Calculated properties

AgAlSe<sub>2</sub> (space group P4<sub>2</sub>/m), (101) surface plane, film thickness 17.2 Å | HSEsol | electron affinity: 3.16 eV
KLiZnTe<sub>2</sub> (space group C2/m), (100) surface plane, film thickness 6.0 Å | optB86b-vdW | electron affinity: 2.56 eV
GeP (space group P-3m1), sheet, 3-layer-thick film | r2SCAN+D3(BJ) | electron affinity: 4.56 eV
ordered CdS<sub>0.6</sub>Se<sub>0.2</sub>Te<sub>0.2</sub> (space group Imm2), (010) surface plane, film thickness 6.4 Å | GGA-PBEsol | electron affinity: 4.15 eV
SrInBF<sub>6</sub> (space group P1), sheet, 1L nanosheet | vdW-DF (remark: doubtful) | electron affinity: 3.60 eV
GeSe (space group R-3m), sheet, 4-layer-thick film | HSE | electron affinity: 3.93 eV; vs experimental value: GeSe (Pnma): electron affinity = 4.27 eV (ionisation energy less the band gap)
Li<sub>2</sub>ZrF<sub>6</sub> (space group P-31m), (11-20) surface plane, film thickness 10.0 Å | r²SCAN | electron affinity: 2.17 eV
MoTlOI4 (space group C2), sheet, 2 layers | r²SCAN (remark: not the ground state) | electron affinity: 5.16 eV
Cd<sub>2</sub>HgSSe<sub>2</sub> (space group Cmc2<sub>1</sub>), (110) surface plane, film thickness 12.8 Å | HSE | electron affinity: 4.38 eV
Mg2NiBr6 (space group C2/m), sheet, 1 layer | HSE03 | electron affinity: 4.18 eV
Ba<sub>2</sub>Zr<sub>3</sub>O<sub>8</sub> (space group C2/m), (110) surface plane, film thickness 11.5 Å | r2SCAN+rVV10 | electron affinity: 1.15 eV
Ba4P2O (space group Cmce), (110) surface, 13.0 Å film | HSE | electron affinity: 1.24 eV
SrCaMgAsSb (space group Cmc2<sub>1</sub>), (110) surface plane, film thickness 8.7 Å | HISS | electron affinity: 2.07 eV
RbAuS<sub>2</sub> (space group Cmcm), (100) surface plane, film thickness 14.2 Å | HSE | electron affinity: 3.46 eV
Ba2Sr2P2O (space group I4/mmm), (100) surface, 4.8 Å film | LDA | electron affinity: 1.87 eV
CuBO<sub>2</sub> (space group I-42d), (110) surface plane, film thickness 12.2 Å | HSE | electron affinity: 2.80 eV